* WRuIr2 (Amm2, #38): r2SCAN computed band gap 0.0 eV
* CaHg2 (C2/m, #12): optB88-vdW computed band gap 0.0 eV
* CdZn5Se6 (P3m1, #156): r2SCAN computed band gap 1.5 eV [experiment: CdZn5Se6 (alloy, F-43m): band gap 2.43 eV (295 K, free-exciton photoluminescence)]
* BeZnTe2 (Pmc21): HSE06 computed band gap 2.5 eV
* Na3MnH6 (R-3, #148), -1.2% (11-20) biaxial strain: AM05 computed band gap 0.0 eV
* TaZrCrMo3 (R3m, #160), same cell size and shape as HfZrCrMo3: HISS computed band gap 0.0 eV
* V5Ag (Cmmm, #65): vdW-DF computed band gap 0.0 eV
* strontium digallide (I4_1/amd, #141): HSE06 computed band gap 0.0 eV
* sodium hydrogen selenide (R3m, #160): HSE03 computed band gap 3.3 eV
* Ge2N2O (Cmc2_1, #36), +1.6% biaxial strain in (001), no Poisson relaxation: DD-RSH-CAM computed band gap 5.5 eV
* ZrZn (P4/mmm, #123): WC computed band gap 0.0 eV
* NbIrLi (P-62m, #189), same cell size and shape as NbIrZn: HSE06 computed band gap 0.0 eV